Simulation summary

rVV10 gives zircon-type holmium orthovanadate a formation energy of -3.23 eV per atom.
MS2 predicts that spinel zinc thiochromite (remark: in its own antiferromagnetic order) has a magnetic moment of 0.00 μB per atom. Measurements on ZnCr2S4 (Fd-3m) find a saturation moment per atom of 0.8571 μB (single crystal, in a saturating field, 1.5 K, pulsed-field magnetisation).
HSE06+D3 predicts that skutterudite iridium triarsenide has an isotropic shear modulus of 106 GPa, a tensile modulus (isotropic) of 263 GPa, an orientation-averaged Poisson's ratio of 0.236, an elastic tensor component C11 of 320 GPa, an elastic tensor component C12 of 88.8 GPa and an elastic tensor component C13 of 88.8 GPa.
vdW-DF2 gives cubic thallium(III) oxide a cell volume per atom of 16.7 Å3/atom. Experimentally, it has a volume of 14.62 Å³/atom (diffraction).
CAM-B3LYP gives KIn(TeO3)2 (space group #62) (on the r2SCAN structure) a theoretical Eg^dir of 7.10 eV.
DFT-r2SCAN predicts that ZrSe3 (space group P21/m) has a theoretical energy band gap of 0.82 eV. Experiment gives it an optical gap of 1.2 eV (ZrSe3 type, optical absorption).
PBE+D3 predicts that hexagonal vanadium disilicide has a spin moment of vanadium of 0.00 μ_B.
r2SCAN+D3 predicts that hexagonal iron germanide (space group #191) has an a of 4.956 Å and a unit-cell parameter c of 4.067 Å. In experiments on it, a = 4.998, c = 4.051 Å (single crystal, 293 K, single-crystal X-ray diffraction).
DFT-HSE06 gives matlockite-type lanthanum oxychloride (on the r2SCAN structure) a theoretical Eg^dir of 5.70 eV.
DFT-PBEsol predicts that HoPt2 (space group Fd-3m) has a formation energy of -1.12 eV per atom.
r2SCAN+rVV10 predicts that RhSn2 (space group I4/mcm) has an a of 6.411 Å and a unit-cell parameter c of 5.682 Å. In experiments on it, a = 6.398, c = 5.643 Å (CuAl2 type, quenched from above 500 C).
BLYP gives hcp Tb (space group P63/mmc) an a of 3.670 Å and a unit-cell parameter c of 5.739 Å. Measurements on it find a = 3.604, c = 5.698 Å (hexagonal).
r2SCAN+D4 gives RbOs2O6 β-pyrochlore a formation energy of -1.35 eV per atom.
BLYP predicts that enargite-type copper thiophosphate has an a of 7.477 Å, a unit-cell parameter b of 6.499 Å and a unit-cell parameter c of 6.213 Å. Experiment gives Cu3PS4 (Pmn21) a = 7.282, b = 6.339, c = 6.075 Å (diffraction, on the paper's own axes).
r2SCAN+D3 gives magnetoplumbite-type barium hexaferrite (remark: D3 may have made this false) a magnetic moment of 0.62 μB per atom. In the lab, it shows a saturation moment per atom of 0.625 μB (M-type hexaferrite, low temperature).
rVV10 predicts that ε-cobalt monosilicide has a magnetic moment of 0.00 μB per atom.
r2SCAN+D3 gives NaCl-type lithium hydride an a of 3.945 Å. When it is measured, a = 4.085 Å (rock salt, X-ray diffraction).
r2SCAN0 gives rock-salt neodymium nitride a cell volume per atom of 17.0 Å3/atom. Experiment gives NdN (Fm-3m) a volume of 17.08 Å³/atom (diffraction).
BEEF-vdW gives Cs2CuNbSe4 (space group #70) a formation energy of -1.03 eV per atom.
r2SCANh predicts that sodium bromate (space group #198) has an a of 6.654 Å. Experiment gives it a = 6.707 Å (295 K).
revPBE predicts that Na2Ti6O13 (space group C2/m) has a theoretical energy band gap of 2.97 eV. As measured, it has a band gap of 3.5 eV (powder).
PBEsol, Reuss's bound at 300 K, on the crystal relaxed again in that predicts that diiron phosphide (space group #189) has a bulk modulus of 205 GPa. Measurements on it find a bulk modulus of 165 GPa (powder).
rev-vdW-DF2 predicts that NaYbS2 (space group R-3m) has an a of 3.925 Å and a unit-cell parameter c of 19.687 Å. In experiments on NaYbS2 (R-3m), a = 3.901, c = 19.736 Å (293 K, diffraction).
r2SCAN0 predicts that chalcopyrite ZnSnAs2 (space group I-42d) (on the r2SCAN+rVV10 structure) has a theoretical energy band gap of 1.55 eV. Experiment gives it a band gap of 0.7 eV.